Calculations on MnZnOTe (space group P3m1, trigonal) with hybrid DFT (HSE06) yield a calculated band-gap energy of 0.00 eV. With SevenNet-0+D3(BJ) (machine-learned potential), we obtain for trigonal cesium antimony chloride (space group P321, trigonal) ((11-20) in-plane biaxial strain of -2.25%) a strain energy Es of 1.700 meV/atom and a direction-averaged in-plane stress σip (positive for tension) of -0.351 GPa. Calculations on PtAl4 (space group Ccce) with DFT (r2SCAN) yield a ρ of 5.752 g/cm³, a mean nearest-neighbour distance of 2.533 Å, a unit-cell parameter a of 5.477 Å, a b-axis lattice constant of 11.60 Å, a unit cell dimension c of 5.507 Å and a ⟨dNN⟩ (Al site, 4-fold coordination) of 2.648 Å. With PBE+D3(BJ), we obtain for ordered Mg0.5Zn0.5O (space group P3m1, trigonal) ((0001) in-plane biaxial strain of +0.8%) a strain energy Es of 0.862 meV/atom and a direction-averaged in-plane stress σip (positive for tension) of 1.499 GPa. With PBEsol+D3, we obtain for Ag5In4Sn (space group Cm, monoclinic) an electronic density of states near the Fermi level (within about 0.2 eV) of 0.340 states/eV per atom. With MACE-MPA-0+D3(BJ) (machine-learned potential), we obtain for Rb3Cl2I (space group P-6m2, hexagonal) a volume per atom of 38.9 Å3/atom. Calculations on Rh5B4 (space group P6_3/mmc, hexagonal) with DFT (r2SCAN) yield a volume per atom of 10.8 Å3/atom. In the lab, it shows a volume of 10.72 Å³/atom (diffraction). With MACE-MPA-0 (machine-learned potential), we obtain for PtCoSi (space group F-43m, cubic) an elastic constant C11 of 194.0 GPa, an elastic constant C12 of 181.6 GPa and an elastic constant C44 of -21.89 GPa. With DFT-PBE, we obtain for ordered Ga0.5In0.5Sb (space group Cm, monoclinic) an electronic density of states near the Fermi level (within about 0.2 eV) of 0.446 states/eV per atom. With DFT (r2SCAN), we obtain for indium(III) antimonide (InSb) (space group C2/m, monoclinic) a volume per atom of 27.1 Å3/atom. Measurements on InSb (F-43m) find a volume of 34.12 Å³/atom (diffraction). Calculations on SnCSi2O8 (space group C2, monoclinic) ((001) in-plane biaxial strain of -2.25%) with DFT (LDA) (remark: doubtful: it includes the strain energy of another functional's geometry) yield a strain energy Es of -6.801 meV/atom. Calculations on K2WO4 (space group C2/m) with DFT (r2SCAN) yield a volume per atom of 18.3 Å3/atom. In the lab, K2WO4 (C2/m) shows a volume of 18.36 Å³/atom (diffraction).